Simulation summary

| compound | symmetry | method | remark | E_form [eV/atom] | measured |
|---|---|---|---|---|---|
| SrZn4Ge3 | P4/mmm | r2SCAN+rVV10+SOC | doubtful: it includes the strain energy of another functional's geometry | -0.25 | - |
| HfCo2B2 | I4/mmm | r²SCAN | - | -0.64 | - |
| Nb4AlSiC2 | P-6m2 | MS1 | doubtful: it includes the strain energy of another functional's geometry | -0.53 | - |
| Hf5ZrFe2 | Cm | SevenNet-0 (machine-learned potential) | - | -0.18 | - |
| MnFe2Co3Ni4 | Pmm2 | SevenNet-0 (machine-learned potential) | - | 0.01 | - |
| Fe9Al7In5 | P1 | PBEsol | - | -0.09 | - |
| Ca3Cu3AsPSb | P-62c | N12 | doubtful: it includes the strain energy of another functional's geometry | -0.65 | - |
| Zr2TiSi2 | P4/mbm | SG4 | - | -0.97 | - |
| CoTe2 | C2/m | PBEsol | - | -0.25 | CoTe2 (Pnnm): formation enthalpy -19.5 kcal/mol (measured at 603-723 K, corrected to 298 K with estimated heat capacity change, emf cell) |
| BaSrAg6In | P3m1 | PET-MAD-S 1.6 (machine-learned potential) | - | -0.21 | - |
| V2RhC | P63/mmc | PBEsol | - | -0.54 | - |
| V3TeSe | Cmcm | r2SCAN+D3(BJ) | - | -0.42 | - |
| TiNb3Al6Pt6 | Pmm2 | r²SCAN | - | -0.67 | - |
| La2Sb | P4/nmm | r²SCAN | - | -1.04 | La2Sb (I4/mmm): formation enthalpy -293.8 kJ/mol (300 K, direct-reaction isoperibol calorimetry) |
| Sc3Hf5P8 | R-3m | PET-OMat-S (machine-learned potential) | - | -1.38 | - |
| Nb3Ni2 | I4/mmm | OFR2 | doubtful: it includes the strain energy of another functional's geometry | -0.11 | - |